Benchmark for CsCl-type MgTb

Lattice constant a
- calculated, GGA-PBEsol: 3.764 Å
- expt.: 3.778 Å (diffraction)
- expt.: 3.781 Å (experiment quoted from Pearson's Handbook)
- expt.: 3.784 Å (CsCl type, 298 K)
- expt.: 3.796 Å (diffraction)

Volume
- calculated, MACE-MPA-0 (machine-learned potential): 27.52 Å³/atom
- calculated, GGA-PBE: 27.41 Å³/atom
- calculated, r²SCAN: 27.48 Å³/atom
- calculated, GGA-PBEsol: 26.67 Å³/atom
- expt.: 27.35 Å³/atom (diffraction)
- expt.: 26.96 Å³/atom (diffraction)